DFT results

Calculations on PdS₂ (Pnnm) with DFT-PBEsol yield an average volume per atom of 17 Å^3/atom. Experimentally, PdS2 (Pbca) has a volume of 18.99 Å³/atom (diffraction).